Calculated properties

- Sr8V6O19 [#38]: r2SCAN atomic volume 13 Å³/atom
- Y2HfCu4Ge4 [#44]: r2SCAN atomic volume 17 Å³/atom
- La4ThN5 [I4/m]: r2SCAN atomic volume 18 Å³/atom
- Co8CP24 [#47], NM calculation: r2SCAN atomic volume 14 Å³/atom
- MgHfB4 [#191]: r2SCAN atomic volume 10 Å³/atom
- USb2O6 [#12]: r2SCAN+rVV10 atomic volume 15 Å³/atom; vs experiment: volume 14.96 Å³/atom (diffraction)
- Ho2RhGe2 [#12]: r2SCAN atomic volume 20 Å³/atom
- La3AlS6 [Cmc21]: HSE06 atomic volume 26 Å³/atom
- SrMg9Pt2 [#141]: PBEsol atomic volume 22 Å³/atom
- SmLu3 [#194]: r2SCAN atomic volume 31 Å³/atom
- Zr6FeBi2 [#189]: r2SCAN atomic volume 22 Å³/atom
- TaSi [Fm-3m]: r2SCAN atomic volume 17 Å³/atom
- Pt15VSe16 [#42]: r2SCAN atomic volume 22 Å³/atom
- AgIn11(PF6)12 [P-3m1]: r2SCAN atomic volume 15 Å³/atom
- Zr4NiP [#125]: r2SCAN atomic volume 19 Å³/atom
- Zr2NiAl3 [#166]: r2SCAN+rVV10 atomic volume 16 Å³/atom
- In2SiF6 [Fm-3m]: PBE0 atomic volume 18 Å³/atom
- LaCo2As2 [#139]: r2SCAN atomic volume 17 Å³/atom; vs experiment: volume 17.21 Å³/atom (298 K, diffraction)
- GdRu4Sn4Sb2 [#121]: r2SCAN atomic volume 21 Å³/atom
- Cd3PCl3 [#164]: r2SCAN+rVV10 atomic volume 26 Å³/atom; vs experiment: volume 25.71 Å³/atom (diffraction)
- BaTaO3 [#221]: r2SCAN+rVV10 atomic volume 14 Å³/atom
- Cs2Te3 [#36]: r2SCAN atomic volume 47 Å³/atom
- Ga10Si2O19 [Pm]: r2SCAN atomic volume 12 Å³/atom
- YCu2Si2 [#139]: r2SCAN atomic volume 16 Å³/atom
- Hf2Se3 [#9]: r2SCAN+rVV10 atomic volume 22 Å³/atom
- TlFeF6 [#148]: HSE06 atomic volume 15 Å³/atom
- V5SiC2 [Immm]: r2SCAN atomic volume 11 Å³/atom
- LaFeB [#129]: r2SCAN atomic volume 19 Å³/atom
- PdRh2Te6 [#12]: r2SCAN+rVV10 atomic volume 24 Å³/atom
- Nb2S [P4/nmm]: r2SCAN atomic volume 18 Å³/atom
- ZnIn2SnO6 [#73]: r2SCAN atomic volume 12 Å³/atom
- Li3In(PO4)2 [#12]: r2SCAN atomic volume 10 Å³/atom